Computed values

Within r²SCAN, ordered Mg0.5Zn0.5O (#156) (remark: doubtful: it includes the strain energy of another functional's geometry) is found to have a formation energy per atom of -2.30 eV/atom.

Within PW91, Ga3AlO6 (R3) is found to have a formation energy per atom of -2.17 eV/atom.

Ti3CN2 (#12) was studied in PET-MAD-S 1.6 (machine-learned potential), where its formation energy per atom equals -1.72 eV/atom.

Pd3Sb2Se2 (#12) was studied in PW91 (remark: doubtful: it includes the strain energy of another functional's geometry), where its formation energy per atom equals -0.34 eV/atom.

Within PET-OMat-S (machine-learned potential), Pb3SiGe4 (#215) is found to have a formation energy per atom of 0.24 eV/atom.

Within PET-OMAD-S (machine-learned potential), In5AlAs2Sb4 (Pm) is found to have a formation energy per atom of -0.11 eV/atom.

Within GGA-PBEsol, RbFe2Bi2 (#139) is found to have a formation energy per atom of 0.11 eV/atom.

Within PET-OMat-S (machine-learned potential), CrFeNiCu (P4mm) is found to have a formation energy per atom of 0.13 eV/atom.

Within r²SCAN+D3(BJ), a two-dimensional crystal of InTe (#194) (1 layer thick) is found to have a formation energy per atom of -0.39 eV/atom.

Within GGA-PBE, LiCuS (#194) is found to have a formation energy per atom of -0.70 eV/atom.

Be2BiI (#156) was studied in PET-OMat-S (machine-learned potential) (remark: doubtful: it relaxed to a cell whose proportions differ from the given one's by over 8%), where its formation energy per atom equals 0.26 eV/atom.

Sb3As4P (#160) was studied in MACE-MPA-0 (machine-learned potential) (remark: doubtful: it relaxed to a cell whose proportions differ from the given one's by over 8%), where its formation energy per atom equals 0.03 eV/atom.

Within PET-MAD-S 1.6 (machine-learned potential), ordered Sc0.5Al0.5N (#141) is found to have a formation energy per atom of -1.75 eV/atom.

Within GGA-PBE, ordered Zr0.5Ti0.5Li (#74) is found to have a formation energy per atom of 0.10 eV/atom.

Within r²SCAN, 2H-BaMnO3 (P63/mmc) (remark: not the ground state; doubtful: it includes the strain energy of another functional's geometry) is found to have a formation energy per atom of -2.58 eV/atom.

Within GGA-PBEsol, Zn2SnSiN4 (#7) is found to have a formation energy per atom of -0.42 eV/atom.

Within DFT-LDA, a two-dimensional crystal of NbMoSe4 (#8) (1 layer thick) (remark: doubtful: it includes the strain energy of another functional's geometry) is found to have a formation energy per atom of -0.72 eV/atom.

Within PBE+D3(BJ), TaPtAs2Br2 (#6) is found to have a formation energy per atom of -0.34 eV/atom.

Within MACE-MPA-0 (machine-learned potential), SnSb2Te4 (#166) (remark: doubtful: it includes the strain energy of another functional's geometry) is found to have a formation energy per atom of -0.20 eV/atom. Experimentally, it has a formation enthalpy of -143.6 kJ/mol (298 K, EMF measurements).

Within DFT-LDA, ordered GeS0.5Se0.5 (#11) (remark: doubtful: it includes the strain energy of another functional's geometry) is found to have a formation energy per atom of -0.28 eV/atom.

Within GGA-PBEsol, LuOs2Si2 (#139) is found to have a formation energy per atom of -0.70 eV/atom.

SnGe4STe4 (R3m) was studied in PET-OMat-S (machine-learned potential), where its formation energy per atom equals -0.16 eV/atom.

SnGeSeTe (Amm2) was studied in r²SCAN (remark: doubtful: it includes the strain energy of another functional's geometry), where its formation energy per atom equals -0.18 eV/atom.

SnGeSi6O16 (Immm) was studied in GGA-PBE (remark: doubtful: it includes the strain energy of another functional's geometry), where its formation energy per atom equals -2.18 eV/atom.

CdMg5O6 (#146) was studied in r²SCAN (remark: doubtful: it includes the strain energy of another functional's geometry), where its formation energy per atom equals -2.62 eV/atom.

LiH2OBr (#63) was studied in PBE+D2 (remark: doubtful: it includes the strain energy of another functional's geometry), where its formation energy per atom equals -1.41 eV/atom. Experimentally, it has a formation enthalpy of -662.4 kJ/mol (powder, 298.15 K, National Bureau of Standards evaluation of thermochemical measurements).

Mg3PAs (Cmme) was studied in GGA-PBE, where its formation energy per atom equals -0.45 eV/atom.

Within PET-OMAD-S (machine-learned potential), Hf3NbN4 (#12) is found to have a formation energy per atom of -1.76 eV/atom.

Within r²SCAN+SOC, TiWC2 (#166) (remark: doubtful: it includes the strain energy of another functional's geometry) is found to have a formation energy per atom of -0.53 eV/atom.

Within DFT-LDA, ordered Zr0.5Ti0.5Se2 (#10) (remark: doubtful: it includes the strain energy of another functional's geometry) is found to have a formation energy per atom of -1.23 eV/atom.

Within MACE-MPA-0 (machine-learned potential), Ni2Cu5 (#12) is found to have a formation energy per atom of 0.01 eV/atom.

Within GGA-PBEsol, ordered SnS1.5Se0.5 (#166) is found to have a formation energy per atom of -0.42 eV/atom.